Within DFT-PBE, ordered GaAs0.25Sb0.75 in Fmm2 (50% unlike-species pairs, Amm2 ordering) is found to have a mean atomic volume of 28.4 Å³ per atom.
Ca2FeSbO6 in P2_1/m was studied in PBE+U, where its largest atomic spin magnetic moment equals 4.270 Bohr magnetons.
ReWMoO9 in P2/m was studied in DFT-PBEsol, where its mean atomic volume equals 14.7 Å³ per atom.
Within MACE-MPA-0 (machine-learned potential), CaLaScO4 in I4mm is found to have a lowest zone-centre optic mode frequency (negative when imaginary) of -105.5 cm^-1.
Within PET-OMat-S (machine-learned potential), diniobium pentoxide in Pmm2 (+1.6% (010) biaxial strain) is found to have a strain energy of 8.821 meV/atom and an average in-plane stress (tensile positive) of 6.441 GPa.
Within MACE-MPA-0 (machine-learned potential), GdGa3O6 in C2/m is found to have a formation energy from the elements of -2.35 eV atom⁻¹.
MnB2 in P6/mmm (+1.5% biaxial strain in the (0001) plane) was studied in AM05, where its net magnetization equals 0.00 Bohr magnetons per atom. As measured, unstrained MnB2 (P6/mmm) has a saturation moment per atom of 0.19 μB (per Mn atom, corrected for Mn3B4 impurity).
L12 Fe3Ni in Pm-3m was studied in DFT-PBEsol, where its electronic DOS in a window of about ±0.2 eV centered on the Fermi energy equals 1.429 states/eV per atom, its DOS spin polarization near EF equals 15.72 % and its largest atomic spin magnetic moment equals 1.860 Bohr magnetons.
Ga6AlAs6Sb in Cm was studied in PET-OMat-S (machine-learned potential), where its Debye temperature from elastic constants equals 309.7 K.
Within MACE-MPA-0 (machine-learned potential), ordered Mg0.5Zn0.5Se in P3m1 is found to have a formation energy from the elements of -0.98 eV atom⁻¹.
Within DFT-PBEsol, MnFe3Ni4 in P2/m (-1.5% (001) biaxial strain) is found to have a net magnetization of 1.41 Bohr magnetons per atom.
baddeleyite-type TiO2 in P21/c (at 7.5 GPa) was studied in DFT (LDA), where its mean atomic volume equals 9.0 Å³ per atom. When TiO2 (P21/c) at ambient pressure is measured, the volume is 8.68 Å³/atom (diffraction).